Calculated properties

formula, space group, functional, shear modulus of elasticity [GPa], Young's modulus E [GPa], experimental value
K2VO(SO4)2, Cc, r²SCAN+U+rVV10, 21, 54, -
Cu4RbCsF12, I-4m2, r²SCAN+rVV10, 25, 68, -
Fe3ZrSc2Ge3, Pnma, DFT-PBEsol, 72, 186, -
MnVB, Cmcm, DFT-r2SCAN, 150, 342, -
CrFe2Ni3O7F, Imma, r²SCAN+U, 68, 180, -
BeMn3O4, P-43m, r²SCAN+U, 44, 119, -
Sr2AlO3, Immm, DFT-r2SCAN, 69, 170, -
Be3NiTi4, Im-3m, DFT-r2SCAN, 75.1, 191, -
Fe6LiGe4, R-3m, DFT-r2SCAN, 68, 172, -
VAsO5, Cc, DFT-r2SCAN, 10, 24, -
marcasite-type MnSb2, Pnnm, DFT-r2SCAN, 31, 78, -
Mn3Ti3Ge2Si, P-62m, DFT-r2SCAN, 83, 203, -
K8Pb2O7(O2), P1, DFT-r2SCAN, 12, 32, -
IrCoMn2, P4/mmm, DFT-r2SCAN, 107, 264, -
Au3MnZr12, Fm-3, DFT-PBEsol, 44, 118, -
Co7Al, Im-3m, DFT-r2SCAN, 106, 269, -
Cu2LiAsO4, I-42m, r²SCAN+U+rVV10, 22.8, 63.5, -
Fe3NS2, P1, DFT-r2SCAN, 30, 82, -
CuMn3Ba2Ge4, P4/nmm, DFT-r2SCAN, 43, 104, -
Co2B6O12ClF2N, R3, r²SCAN+U+rVV10, 33, 85, -
IrFeLa2O6, P2_1/c, r²SCAN+U, 60, 163, -
hulsite (Fe3O5B), -, r²SCAN+U, 62, 167, -
pilsenite (Bi4Te3), R-3m, r²SCAN+rVV10, 22, 55, -
MnF4 (manganese(IV) fluoride), I4_1md, r²SCAN+U, 22, 57, -
MnCrHf4Nb2N6, P4mm, DFT-r2SCAN, 144, 359, -
Co6RhPd, Fm-3m, DFT-r2SCAN, 87, 228, -
Cr6Ta2Ti, I4_1/amd, DFT-r2SCAN, 91, 244, -
high-pressure rhombohedral Berthollet's salt, -, DFT-r2SCAN, 12, 29, -
BeCN2, Cc, DFT-r2SCAN, 163, 387, -
Fe2Zn3Ba4Ge3O16, P2_1, DFT-r2SCAN, 34, 88, -
Ga2MnCl8, Pc, r²SCAN+U+rVV10, 9, 22, -
alpha-quartz silicon dioxide, -, DFT-r2SCAN, 44, 96, "shear modulus 44.1 GPa (single crystal, Hill average of measured single-crystal constants), Young's modulus 76 GPa (quartz, single crystal, whisker, along whisker axis)"